Calculated properties

When HgTi<sub>2</sub>N (P6<sub>3</sub>/mmc, no. 194) is calculated with Ziman's formula (on r²SCAN's electron-phonon coupling, with PBEsol's spin-orbit correction), the phonon-limited TCR at 300 K is 0.412 % per K. We ran r²SCAN's bands fitted to HSE06's (with spin-orbit coupling) on BeZnSi2As4 (I-4) and found that its electronic band gap used (HSE06 hybrid functional, spin-orbit effects included) is 1.66 eV. When ThCu<sub>2</sub>K<sub>2</sub>S<sub>4</sub> (C2/m, no. 12) is calculated with r2SCAN, the magnetization M is 0.0 μB/atom. When the (01-18) surface of MgHgTeSe (R3m) is calculated with r²SCAN+rVV10, the surface energy σ is 0.3 J/m2. When SnMgCu<sub>2</sub>S<sub>4</sub> (I-42m, no. 121) (temperature: 300, grain: 20) is calculated with Boltzmann equation in PET-MAD, on a structure that the potential relaxed and DFT didn't, the mean lattice thermal conductivity κ<sub>L</sub> at 300 K (BTE, machine learning potential) is 4.59 W/mK, the highest principal lattice thermal conductivity at 300 K from the Peierls–Boltzmann equation with a machine-learned force field is 4.72 W/mK, the lowest directional lattice thermal conductivity at 300 K from the Boltzmann transport equation with a machine-learning interatomic potential is 4.52 W/mK, the lattice thermal conductivity anisotropy ratio κ<sub>max</sub>/κ<sub>min</sub> at 300 K (BTE, machine-learned potential) is 1.04, the directionally averaged lattice thermal conductivity κ<sub>L</sub> of the isotopically pure crystal at 300 K from the phonon BTE with an ML potential is 4.62 W/mK and the MLIP-BTE average phonon linewidth normalized by frequency at 300 K is 3.75 %. We ran r2SCAN on clinohedrite (CaZnSiO<sub>4</sub>·H<sub>2</sub>O) and found that its density is 3.35 g/cm^3, its decomposition energy ΔE<sub>d</sub> (compound minus competing phases) is -11 meV per atom and its cohesion energy is 5.00 eV atom⁻¹. As measured, it has a density of 3.33 g/cm³ (clinohedrite, measured specific gravity). When zinc-blende MgTe is calculated with Boltzmann equation in r²SCAN+rVV10, the Wigner coherence term as a fraction of the total lattice thermal conductivity at 300 K (r2SCAN, Boltzmann transport) is 1.00 %, the ratio of κ<sub>L</sub> in the most conductive direction to that in the least conductive at 300 K (Boltzmann transport, r²SCAN) is 1.00, the lowest directional κ<sub>L</sub> at 300 K (r2SCAN, phonon BTE) is 15.24 W/mK, the average frequency-normalised phonon linewidth at 300 K (Boltzmann transport, r2SCAN) is 0.80 % and the average lattice thermal conductivity at 300 K (r2SCAN+rVV10) is 15.24 W/mK. We ran r2SCAN on Li2EuGeS4 (I-42m) and found that its shear modulus is 27 GPa and its modulus of elasticity is 67 GPa. When the (0001) face of Ga<sub>2</sub>BAs<sub>3</sub>O<sub>12</sub> (P6<sub>3</sub>/m, no. 176) is calculated with r2SCAN, the surface energy σ is 0.7 J/m2. When hcp Cd is calculated with r2SCAN, the density is 8.43 g/cm^3, the decomposition energy ΔE<sub>d</sub> (compound minus competing phases) is -5 meV per atom and the DOS at the Fermi level is 0.23 per eV per atom. In experiments on it, the density is 8.65 g/cm³ (hexagonal, 298 K). We ran r2SCAN on Ni<sub>3</sub>Ta<sub>2</sub>S<sub>8</sub> (Pbam, no. 55) and found that its volume per atom is 19 Å³ per atom. In experiments on it, the volume is 18.10 Å³/atom (diffraction). We ran r2SCAN on Ca<sub>2</sub>Li<sub>2</sub>Ge<sub>5</sub>O<sub>13</sub> (P-1, no. 2) and found that its r2SCAN phonon thermal conductivity in the a direction at 300 K from Boltzmann transport theory is 1.41 W/mK, its b-axis κ<sub>l</sub> at T = 300 K obtained by solving the BTE with the r²SCAN functional is 1.11 W/mK, its lattice thermal conductivity along [001] at 300 K obtained by solving the BTE with r2SCAN force constants is 1.68 W/mK, its MFP below which phonons contribute 50% of κ<sub>lat</sub> at 300 K (r²SCAN, BTE) is 10.2 nm, its isotropic average of the lattice thermal conductivity tensor at 300 K without isotopic disorder (phonon Boltzmann equation, r2SCAN meta-GGA) is 1.40 W/mK and its 4-phonon to total scattering rate ratio for heat-carrying modes (phonon BTE, r2SCAN, 300 K) is 25.0 %. When In<sub>3</sub>Se<sub>2</sub>S<sub>2</sub> (C2/m, no. 12) is calculated with anisotropic Eliashberg theory in PBEsol, the anisotropic Eliashberg T<sub>c</sub> is 0.7 K. When Rh<sub>3</sub>Ca<sub>2</sub>Si<sub>5</sub> (C2/c, no. 15) is calculated with r2SCAN, the K<sub>0</sub> is 135 GPa. We ran r2SCAN on Ni5Al2Ge (I4/mmm) and found that its calculated band gap is 0.0 eV. We ran HSE06 on beta-Ga<sub>2</sub>O<sub>3</sub> (C2/m, no. 12) and found that its calculated smallest direct gap is 4.17 eV, its calculated band gap with SOC is 4.17 eV, its density is 5.91 g/cm^3 and its decomposition energy ΔE<sub>d</sub> (compound minus competing phases) is -315 meV per atom. Experiment gives it a smallest direct gap of 4.9 eV (β, ARPES), a band gap of 4.9 eV (monoclinic) and a density of 5.863 g/cm³ (β).